{"formula": "Sc2S2Se", "sg": "I-4m2", "case": "(100) surface, 9.4 Å film", "xc": "r2SCAN meta-GGA", "computed band gap [eV]": 0.28}
{"formula": "ordered Hf0.75Zr0.25O2", "sg": "I-42m", "xc": "DFT (PBEsol)", "average volume per atom [Å^3/atom]": 10.9}
{"formula": "C4 Ca1 Cd3 O12", "sg": "P-1", "xc": "r2SCAN meta-GGA", "average distance d_avg from Cd to the 6 nearest atoms [Å]": 2.315}
{"formula": "ordered LiCl0.6Br0.4", "sg": "R-3m", "case": "(11-20)-oriented surface, 5.4 Å film", "xc": "HSE06 hybrid DFT", "valence band maximum below the vacuum level [eV]": 6.92}
{"formula": "ordered W0.125Mo0.875N", "sg": "Pmm2", "case": "V_{Mo}[0] defect (site 5 of 5), 32-atom cell, from the pure elements", "xc": "DFT (PBEsol)", "E_f [eV]": 0.24}
{"formula": "Co1 Cu1", "sg": "P-3m1", "case": "(10-10)-oriented surface, 6.5 Å film", "xc": "DFT (PBE)", "remark": "doubtful: it includes the strain energy of another functional's geometry", "specific surface energy [J/m^2]": 2.29}
{"formula": "InGa4As5", "sg": "Imm2", "case": "(100) surface, 4.1 Å film", "xc": "WC", "remark": "doubtful: it includes the strain energy of another functional's geometry", "specific surface energy [J/m^2]": 0.52}
{"formula": "As1 Bi1 O4", "sg": "I41/a", "case": "(0 0 1)-oriented surface, 5.8 Å film", "xc": "SevenNet-0 (machine-learned potential)", "specific surface energy [J/m^2]": 0.43}
{"formula": "rutile GeO2", "sg": "P42/mnm", "xc": "HSE06@PBE", "computed minimum direct band gap [eV]": 3.315, "observed": "band gap 4.6 eV (rutile, single crystal, spectroscopic ellipsometry)"}
{"formula": "Cs2Na2TeS", "sg": "P4mm", "case": "As substituting for S, 1 in 4", "xc": "HSE06@PBE", "computed largest gap near EF [eV]": 1.068, "computed E_LUMO − E_HOMO [eV]": 1.009, "total magnetic moment per cell [Bohr magnetons]": 1, "largest local spin magnetic moment μ_spin [Bohr magnetons]": 0.258}
{"formula": "Si2 Ta1 Ti1", "sg": "P-6m2", "xc": "DFT (PBEsol)", "average volume per atom [Å^3/atom]": 15.2}
{"formula": "Hf1 N3 Ti2", "sg": "I4/mmm", "case": "Zr_{Ti} defect, 25% Zr", "xc": "DFT (PBEsol)", "DOS within ~0.4 eV of EF [states/eV per atom]": 0.369}
{"formula": "K1 Na1 O3 Te1", "sg": "P3", "xc": "HSE06 hybrid DFT", "computed band gap [eV]": 4.73}
{"formula": "CoPtNiAl3", "sg": "C2/m", "case": "(110) surface, 9.7 Å film", "xc": "DFT (PBE)", "work function Φ [eV]": 4.53}
{"formula": "Al2Ga3As5", "sg": "Cm", "case": "Ti substituting for Al (site 2 of 2), 1 in 6", "xc": "DFT (PBEsol)", "remark": "doubtful: the moment doesn't fit the electron count, so bands are partly filled on this k-mesh", "total magnetic moment per cell [Bohr magnetons]": 0.806, "largest local spin magnetic moment μ_spin [Bohr magnetons]": 0.648}
{"formula": "ordered Hf0.5Ti0.5SSe", "sg": "Pm", "case": "sheet, 2 layers", "xc": "rev-vdW-DF2", "remark": "doubtful", "valence band maximum below the vacuum level [eV]": 5.82}